Task: estimate the GGA-PBEsol result for NbWCoAl6 in P2, monoclinic.
Answer: calculated band gap 0.00 eV

Q: What does HISS+SOC give for MoPtCo in Cmmm, orthorhombic?
A: The calculated band gap is 0.00 eV.

Task: estimate the vdW-DF-C09 result for ZrAl3-type MnPd3 (remark: not the ground state).
Answer: calculated band gap 0.00 eV

Q: What does HSE06 give for Cs3BiO4 in Imm2, orthorhombic?
A: The calculated band gap is 3.70 eV.

Task: estimate the HSE06 result for RbBe4As3 in P4/mmm, tetragonal.
Answer: calculated band gap 1.07 eV

Task: estimate the HSE06+D3(BJ) result for VBr3 in C2/m, monoclinic (spin-unpolarized) (remark: doubtful).
Answer: calculated band gap 0.96 eV

Q: What does MGGAC give for InBNP in C2/m, monoclinic?
A: The calculated band gap is 1.59 eV.

Q: What does GLLB-SC give for SnHgZn2S4 in I-42m, tetragonal?
A: The calculated band gap is 1.96 eV.

Task: estimate the SCAN+rVV10 result for K2NaHfOF5 in I4mm.
Answer: calculated band gap 5.34 eV

Q: What does revM11 give for CsPbBr3 in P4/mbm, tetragonal?
A: The calculated band gap is 7.17 eV.

Task: estimate the HSE06 result for Na2MoF6 in P-31m, trigonal ((10-10) biaxial strain, ε∥ = +1.5%, ε⊥ = 0).
Answer: calculated band gap 2.27 eV

Task: estimate the HSEsol result for V2Sn3S10 in C2/m, monoclinic (with the lattice vectors of V2Sn3Se10).
Answer: calculated band gap 0.47 eV

Task: estimate the HSE06 result for Ba3BiO in Pm-3m, cubic (-1% biaxial strain parallel to (111)).
Answer: calculated band gap 0.00 eV

Q: What does HSE06+D3(BJ) give for SeO2 in P42/mbc (-1.2% uniaxial strain along [100])?
A: The calculated band gap is 4.99 eV.

Task: estimate the vdW-DF2 result for hexagonal close-packed Lu (ε_[11-20] = +0.75%, uniaxial).
Answer: calculated band gap 0.00 eV
In experiments on unstrained Lu (P63/mmc), the band gap is 0 eV (a metal, no gap).

Task: estimate the HSE06+D3(BJ) result for C6H14N2Te10 in P-1, triclinic (uniaxial [100] strain of -2.4%, laterally clamped).
Answer: calculated band gap 1.23 eV

Q: What does LDA give for K2NaYCl6 in R-3, rhombohedral (+1.5% biaxial strain parallel to (0001))?
A: The calculated band gap is 4.99 eV.

Task: estimate the RS-DDH result for RbBrCl2 in R-3m, rhombohedral (-2% biaxial strain parallel to (0001)).
Answer: calculated band gap 4.94 eV

Task: estimate the HSE12s result for ScPtCuAl in F-43m, cubic.
Answer: calculated band gap 0.00 eV

Task: estimate the HSE12 result for SrHfS3 in R-3, rhombohedral.
Answer: calculated band gap 3.70 eV

Q: What does r²SCAN give for Ru3Co2Rh3 in Pmm2, orthorhombic ([010]–[001] shear strain: +1.5%)?
A: The calculated band gap is 0.00 eV.

Q: What does B3PW91 give for RbTlAg2Te2 in P-3m1, trigonal?
A: The calculated band gap is 1.47 eV.

Task: estimate the HSE06 result for Hf3Ru4Zn in R-3m (+1% biaxial strain in the (0001) plane).
Answer: calculated band gap 0.00 eV

Task: estimate the HSE06 result for Mg5BeS3Se3 in P3m1, trigonal.
Answer: calculated band gap 3.86 eV

Q: What does BEEF-vdW give for MoRh6Ga in P4/mmm, tetragonal (ε_[100] = +1.2%, uniaxial)?
A: The calculated band gap is 0.00 eV.

Task: estimate the SOGGA result for Fe3Co3PdNi5 in Pmm2, orthorhombic (at 4 GPa).
Answer: calculated band gap 0.00 eV

Task: estimate the r2SCAN+D3(BJ) result for ordered In0.5Ga0.5S0.5Se0.5 in R3m, rhombohedral (-1.6% biaxial strain parallel to (0001)).
Answer: calculated band gap 1.40 eV

Task: estimate the HSE06 result for RhNi7 in Fm-3m, cubic.
Answer: calculated band gap 0.00 eV

Q: What does r²SCAN give for Ni7Pd9 in I4/mmm, tetragonal?
A: The calculated band gap is 0.00 eV.

Q: What does PBEsol+DMFT give for VCu3 in Pm-3m, cubic (with the lattice vectors of VIr3)?
A: The calculated band gap is 0.00 eV.

Q: What does HSE06 give for WZr2Se3Te3 in Cm, monoclinic (at 4 GPa)?
A: The calculated band gap is 0.00 eV.

Task: estimate the HSE06 result for ordered Cd0.75Mg0.25S0.75Se0.25 in P4/mmm, tetragonal.
Answer: calculated band gap 0.79 eV